crystal  symmetry  case  method  average volume per atom [A^3/atom]  measured
huttonite (ThSiO4)  -  -  r2SCAN+rVV10  12.3  volume 12.38 Å³/atom (diffraction)
Ba1 Pt1 Sn3  I4mm  -  r2SCAN  27.1  -
Cl2 F2 Hf1  I4/mmm  -  r2SCAN  25.1  -
Li6 O11 Sr3 Ta2  Pmma  -  r2SCAN  11.6  volume 11.71 Å³/atom (298 K, diffraction)
Mg3 Pd2 Pt1  Cmmm  -  r2SCAN  15.6  -
MgScRhO4  Imma  -  r2SCAN  11.4  -
Al6 La1 Sr1  Amm2  -  r2SCAN  23.2  -
NaOH  P21  -  r2SCAN+rVV10  9.5  NaOH (P21/m): volume 10.98 Å³/atom (diffraction)
Fr1 O3 Sb1  Fd-3m  -  HSE06+D3  15.8  -
SnMo6Se8  R-3  -  r2SCAN  21.3  -
Ge1 V1 Zr1  P4/nmm  -  PBE  17.0  -
Cs1 La8 Sb4  P4/mmm  spin-unpolarized  PBE  43.6  -
α-Sr2P2O7  -  -  r2SCAN  14.4  volume 14.34 Å³/atom (diffraction)
Pd1 Rh1 Si2  P21/c  -  r2SCAN  14.2  -
As1 Cu1 Zn1  F-43m  -  PBE  17.2  -
Rh2TiSn  Fm-3m  -  r2SCAN  15.7  -
Cd1 Ga2 S3 Se1  P2  -  HSE06+D3  22.5  -
Pt2AuCd  R-3m  -  PBE  17.1  -
Al1 Be4 Li1 N4  P2/m  -  r2SCAN  7.0  -
Sc1 Si2 V2 Zr1  P4mm  -  r2SCAN  16.5  -
Nb3 Sn7  P-1  -  r2SCAN+rVV10  23.3  -
In2 N4 Sc2 Ti3  R-3m  -  r2SCAN  13.1  -
Os2 P2 Tl1  I4/mmm  -  r2SCAN+rVV10  20.3  -
Ba2 Li2 O10 Ta3  I4/mmm  spin-unpolarized  r2SCAN  12.5  -